Computed values

hexagonal C$_3$Nb$_2$Ta (space group P-6m2, #187), on the lattice of TaNb2N3
functional: PET-OMat-S (machine-learned potential)
elastic constant C44: 83.39 GPa

antifluorite Li$_2$Te
functional: PBE+D4
elastic constant C44: 22.49 GPa
Poisson's ratio (Hill average): 0.218
longitudinal speed of sound in a polycrystal: 3.914 km/s
transverse speed of sound in a polycrystal: 2.351 km/s
elastic Debye temperature: 275.7 K

rhombohedral Cl$_8$Na$_2$V$_3$ (space group R-3m, #166)
functional: SevenNet-0 (machine-learned potential)
remark: not the ground state
elastic constant C44: 4.88 GPa
Poisson's ratio (Hill average): 0.350
longitudinal speed of sound in a polycrystal: 3.529 km/s
transverse speed of sound in a polycrystal: 1.696 km/s
elastic Debye temperature: 196.5 K

tetragonal Ga$_3$P$_2$Sb (space group I-4m2, #119), on the lattice of Ga3As2Sb
functional: PET-OMat-S (machine-learned potential)
elastic constant C44: 42.45 GPa
Poisson's ratio (Hill average): 0.169
longitudinal speed of sound in a polycrystal: 4.536 km/s
transverse speed of sound in a polycrystal: 2.862 km/s
elastic Debye temperature: 317.2 K

Pt (space group Fm-3m)
functional: r2SCAN+rVV10
elastic constant C44: 67.54 GPa
Poisson's ratio (Hill average): 0.404
longitudinal speed of sound in a polycrystal: 4.122 km/s
transverse speed of sound in a polycrystal: 1.656 km/s
elastic Debye temperature: 225.3 K
lab value: C44 76 GPa (fcc), Poisson's ratio 0.39 (298 K), longitudinal speed of sound 4.075 km/s (298 K), transverse speed of sound 1730 m/s (293 K), Debye temperature 235 K (from the heat capacity)

rock-salt TiN (space group Fm-3m)
functional: GGA-PBE
elastic constant C44: 161.8 GPa
Poisson's ratio (Hill average): 0.229
longitudinal speed of sound in a polycrystal: 9.927 km/s
transverse speed of sound in a polycrystal: 5.883 km/s
elastic Debye temperature: 912.6 K
lab value: C44 163 GPa (cubic), Poisson's ratio 0.25, longitudinal speed of sound 9.4 km/s (Brillouin scattering), transverse speed of sound 5.72 km/s (Brillouin scattering), Debye temperature 650 K

rhombohedral BiFe$_2$O$_6$Ti (space group R3, #146)
functional: CHGNet 0.3.0 (machine-learned potential)
elastic constant C44: 29.27 GPa
Poisson's ratio (Hill average): 0.360
longitudinal speed of sound in a polycrystal: 4.960 km/s
transverse speed of sound in a polycrystal: 2.323 km/s
elastic Debye temperature: 338.7 K

hexagonal Ga$_2$SSe (space group P6$_3$mc, #186)
functional: PET-MAD-S 1.6+D3(BJ) (machine-learned potential)
elastic constant C44: 10.05 GPa
Poisson's ratio (Hill average): 0.252

tetragonal AlGaSb$_2$ (space group P-4m2, #115)
functional: PET-OMat-S (machine-learned potential)
elastic constant C44: 37.54 GPa
Poisson's ratio (Hill average): 0.245
Vickers hardness (empirical estimate): 4.462 GPa
longitudinal speed of sound in a polycrystal: 4.321 km/s
transverse speed of sound in a polycrystal: 2.511 km/s
elastic Debye temperature: 266.6 K
lab value: Al0.5Ga0.5Sb (alloy, F-43m): Knoop hardness 335 kgf/mm², or 3.29 GPa (polycrystal)

trigonal Br$_6$Cs$_5$Rb (space group P-3m1, #164)
functional: SevenNet-0 (machine-learned potential)
elastic constant C44: 6.86 GPa

cubic B$_3$InN$_4$ (space group P-43m, #215)
functional: GGA-PBE
elastic constant C44: 145.5 GPa
Poisson's ratio (Hill average): 0.271
Vickers hardness (empirical estimate): 21.23 GPa
longitudinal speed of sound in a polycrystal: 9.293 km/s
transverse speed of sound in a polycrystal: 5.209 km/s
elastic Debye temperature: 857.9 K

ScBiAlInO₆ (space group #146)
functional: SevenNet-0 (machine-learned potential)
elastic constant C44: 34.76 GPa
Poisson's ratio (Hill average): 0.308
longitudinal speed of sound in a polycrystal: 5.601 km/s
transverse speed of sound in a polycrystal: 2.951 km/s
elastic Debye temperature: 411.1 K

rhombohedral ClCsIRb (space group R3m, #160)
functional: PET-OMAD-S (machine-learned potential)
elastic constant C44: 9.37 GPa
Poisson's ratio (Hill average): 0.301
longitudinal speed of sound in a polycrystal: 2.333 km/s
transverse speed of sound in a polycrystal: 1.246 km/s
elastic Debye temperature: 117.1 K

CuAu-ordered AsGa$_2$P
functional: GGA-PBEsol
elastic constant C44: 58.12 GPa
Poisson's ratio (Hill average): 0.256
Vickers hardness (empirical estimate): 6.932 GPa
longitudinal speed of sound in a polycrystal: 5.469 km/s
transverse speed of sound in a polycrystal: 3.133 km/s
elastic Debye temperature: 371.1 K

hexagonal AlCo$_4$Ge (space group P-6m2, #187)
functional: SevenNet-l3i5 (machine-learned potential)
elastic constant C44: 35.31 GPa
Poisson's ratio (Hill average): 0.358
longitudinal speed of sound in a polycrystal: 5.867 km/s
transverse speed of sound in a polycrystal: 2.761 km/s
elastic Debye temperature: 409.1 K

rhombohedral CdPbS$_2$ (space group R-3m, #166), on the lattice of PbZnS2
functional: PET-MAD-S 1.6 (machine-learned potential)
elastic constant C44: 47.74 GPa
Poisson's ratio (Hill average): 0.344
longitudinal speed of sound in a polycrystal: 4.392 km/s
transverse speed of sound in a polycrystal: 2.142 km/s
elastic Debye temperature: 259.8 K